Calculated properties

Calculations on ordered Ge<sub>0.75</sub>Sn<sub>0.25</sub> [R3m, rhombohedral] with PET-OMAD-S (machine-learned potential) yield a shear modulus (Hill average) of 28.29 GPa, a Young's modulus (Hill average) of 72.34 GPa, an elastic constant C11 of 95.17 GPa, an elastic constant C12 of 34.54 GPa, an elastic constant C13 of 31.56 GPa and an elastic constant C33 of 104.2 GPa.

Calculations on the titanium vanadium palladium silicide TiVPd<sub>2</sub>Si<sub>4</sub> [P4/mmm, tetragonal] with r2SCAN yield a shear modulus (Hill average) of 13.43 GPa, a Young's modulus (Hill average) of 39.25 GPa, an elastic constant C11 of 167.5 GPa, an elastic constant C12 of 165.8 GPa, an elastic constant C13 of 161.1 GPa and an elastic constant C33 of 191.5 GPa.

Calculations on BaAuSi<sub>2</sub>Ge [I4mm, tetragonal] with SevenNet-0 (machine-learned potential) yield a shear modulus (Hill average) of 12.83 GPa, a Young's modulus (Hill average) of 35.94 GPa, an elastic constant C11 of 86.29 GPa, an elastic constant C12 of 61.67 GPa, an elastic constant C13 of 52.23 GPa and an elastic constant C33 of 60.82 GPa.

Calculations on Lu<sub>2</sub>Si<sub>2</sub>O<sub>7</sub> (lutetium pyrosilicate) [P2<sub>1</sub>/c, monoclinic] with SevenNet-0 (machine-learned potential) yield a shear modulus (Hill average) of 67.74 GPa, a Young's modulus (Hill average) of 175.0 GPa, a Poisson's ratio (Hill average) of 0.292, a longitudinal speed of sound in a polycrystal of 6.088 km/s, a transverse speed of sound in a polycrystal of 3.301 km/s and an elastic Debye temperature of 471.5 K. In the lab, Lu2Si2O7 (beta (type C), C2/m) shows a Young's modulus of 198 GPa (ceramic, 300 K, nanoindentation).

Calculations on CdHg<sub>3</sub>S<sub>3</sub>Te [R3m, rhombohedral] with PBEsol yield a shear modulus (Hill average) of 14.41 GPa, a Young's modulus (Hill average) of 39.69 GPa, an elastic constant C11 of 75.98 GPa, an elastic constant C12 of 42.75 GPa, an elastic constant C13 of 40.81 GPa and an elastic constant C33 of 84.40 GPa.

With PET-OMAD-S (machine-learned potential), we obtain for the Nb-Mo-Rh compound NbMo<sub>2</sub>Rh [Ama2, orthorhombic] a shear modulus (Hill average) of 83.66 GPa, a Young's modulus (Hill average) of 224.2 GPa, a Poisson's ratio (Hill average) of 0.340, a longitudinal speed of sound in a polycrystal of 5.763 km/s, a transverse speed of sound in a polycrystal of 2.839 km/s and an elastic Debye temperature of 380.6 K.

With PET-OMat-S (machine-learned potential), we obtain for the magnesium mercury telluride Mg<sub>2</sub>Hg<sub>5</sub>Te<sub>7</sub> [R3m, rhombohedral] a shear modulus (Hill average) of 14.22 GPa, a Young's modulus (Hill average) of 37.31 GPa, an elastic constant C11 of 56.23 GPa, an elastic constant C12 of 23.46 GPa, an elastic constant C13 of 19.57 GPa and an elastic constant C33 of 59.90 GPa.

With PET-MAD-S 1.6 (machine-learned potential), we obtain for GaAl<sub>2</sub>B<sub>2</sub>N<sub>5</sub> [Cm, monoclinic] a shear modulus (Hill average) of 165.6 GPa, a Young's modulus (Hill average) of 407.3 GPa, a Poisson's ratio (Hill average) of 0.230, a Vickers hardness (empirical estimate) of 25.00 GPa, a longitudinal speed of sound in a polycrystal of 10.66 km/s and a transverse speed of sound in a polycrystal of 6.315 km/s.

With PET-OMat-S (machine-learned potential), we obtain for Ga<sub>2</sub>AlP<sub>2</sub>As [I-4m2, tetragonal] a shear modulus (Hill average) of 44.73 GPa, a Young's modulus (Hill average) of 111.2 GPa, an elastic constant C11 of 139.4 GPa, an elastic constant C12 of 26.19 GPa, an elastic constant C13 of 51.34 GPa and an elastic constant C33 of 112.2 GPa.

With r2SCAN, we obtain for the cesium sodium yttrium chloride CsNa<sub>2</sub>YCl<sub>6</sub> [R3, rhombohedral] a shear modulus (Hill average) of 7.12 GPa, a Young's modulus (Hill average) of 18.73 GPa, an elastic constant C11 of 27.31 GPa, an elastic constant C12 of 13.12 GPa and an elastic constant C13 of 11.07 GPa.

With EAM (force field), we obtain for Ti3Mo4 [R-3m] a shear modulus (Hill average) of 86.94 GPa, a Young's modulus (Hill average) of 224.3 GPa, an elastic constant C11 of 307.8 GPa, an elastic constant C12 of 123.6 GPa, an elastic constant C13 of 108.4 GPa and an elastic constant C33 of 305.5 GPa.

Calculations on the Zr-Pt-Ni-Cu compound ZrPtNiCu [Pmmm, orthorhombic] with SevenNet-0 (machine-learned potential) yield a shear modulus (Hill average) of 49.08 GPa, a Young's modulus (Hill average) of 132.9 GPa, a Poisson's ratio (Hill average) of 0.354, a longitudinal speed of sound in a polycrystal of 4.407 km/s, a transverse speed of sound in a polycrystal of 2.094 km/s and an elastic Debye temperature of 283.4 K.

With PBEsol, we obtain for GeSn<sub>3</sub>Te<sub>3</sub>Se [Amm2, orthorhombic] a shear modulus (Hill average) of 25.49 GPa, a Young's modulus (Hill average) of 63.50 GPa, a Poisson's ratio (Hill average) of 0.246, a longitudinal speed of sound in a polycrystal of 3.446 km/s, a transverse speed of sound in a polycrystal of 2.001 km/s and an elastic Debye temperature of 215.1 K.

With PET-OMAD-S (machine-learned potential), we obtain for Ga<sub>2</sub>Al<sub>4</sub>P<sub>3</sub>As<sub>3</sub> [P3m1, trigonal] a shear modulus (Hill average) of 38.49 GPa, a Young's modulus (Hill average) of 98.03 GPa, an elastic constant C11 of 128.7 GPa, an elastic constant C12 of 52.40 GPa, an elastic constant C13 of 34.10 GPa and an elastic constant C33 of 150.4 GPa.

With SevenNet-l3i5 (machine-learned potential), we obtain for Sc6Co3RuNi2 [I4mm] a shear modulus (Hill average) of 34.53 GPa, a Young's modulus (Hill average) of 94.72 GPa, a highest zone-centre vibration of the computed cell of 278.8 cm⁻¹, an energy of mixing from Sc3Ru2Ni and Sc3Co2Ni in the P4/mmm structure of -15.42 meV/atom, a Poisson's ratio (Hill average) of 0.371 and a longitudinal speed of sound in a polycrystal of 5.372 km/s.

With PET-OMat-S (machine-learned potential), we obtain for SrPt3Cu2 [P6/mmm] a shear modulus (Hill average) of 58.28 GPa, a Young's modulus (Hill average) of 151.7 GPa, an elastic constant C11 of 204.7 GPa, an elastic constant C12 of 91.21 GPa, an elastic constant C13 of 81.49 GPa and an elastic constant C33 of 228.2 GPa.